Computed values

formula	symmetry	functional	remark	result	experiment
trigonal SrBAsO<sub>5</sub> (strontium boroarsenate)	P3<sub>1</sub>	a fit to the RPA's screening (on r2SCAN's bands)	-	range-separation parameter μ 1.42 Å⁻¹	-
orthorhombic NiSi (nickel monosilicide)	Pmmn	r2SCAN meta-GGA	-	average energy of a set of vacancies 0.88 eV	-
Ca4ZnO5	I4/m	r2SCAN meta-GGA	-	density ρ 3.92 g/cm3; decomposition energy ΔE<sub>d</sub> (compound minus competing phases) 65 meV per atom; atomization energy per atom 5.24 eV per atom	-
tetragonal yttrium indium nitride Y<sub>7</sub>InN<sub>7</sub>	I4/mmm	r2SCAN meta-GGA	-	total magnetic moment per atom 0.00 μB per atom	-
cubic Cs<sub>2</sub>SiF<sub>6</sub> (cesium fluorosilicate)	Fm-3m	r2SCAN+rVV10	-	atomic volume 18.7 Å³ per atom	volume 19.52 Å³/atom (diffraction)
rhombohedral Ga<sub>3</sub>Al<sub>2</sub>O<sub>10</sub>As	R-3	r2SCAN meta-GGA	-	heat of formation -2.23 eV per atom	-
Nb2Mn2FeSi	Cmcm	r2SCAN meta-GGA	-	density ρ 7.75 g/cm3; decomposition energy ΔE<sub>d</sub> (compound minus competing phases) 6 meV per atom; atomization energy per atom 5.12 eV per atom; N(E<sub>F</sub>) 0.71 per eV per atom	-
trigonal ZnLaSbTe	P-3m1	r2SCAN+rVV10	-	elastic shear modulus 13 GPa; modulus of elasticity 35 GPa	-
monoclinic potassium gallium selenide KGaSe<sub>2</sub>	C2/c	HSE06 hybrid DFT	-	calculated lowest direct bandgap 2.88 eV; bandgap calculated with spin–orbit coupling (SOC) 2.82 eV	-
IrAu15Al32	Im-3m	r2SCAN meta-GGA	-	heat of formation -0.51 eV per atom	-
trigonal NaLa<sub>2</sub>Sc<sub>3</sub> intermetallic	P-3m1	r2SCAN meta-GGA	the magnetic order is undecided	largest atom-resolved magnetic moment 0.59 μ_B; magnetization 0.02 T; absolute spin polarisation at the Fermi level 31 %; E(lowest non-FM order) − E(FM) 4 meV per magnetic atom	-
orthorhombic GaCo<sub>3</sub>Ta<sub>3</sub>SiAs	P2<sub>1</sub>2<sub>1</sub>2<sub>1</sub>	r2SCAN meta-GGA	-	elastic shear modulus 120 GPa; modulus of elasticity 308 GPa	-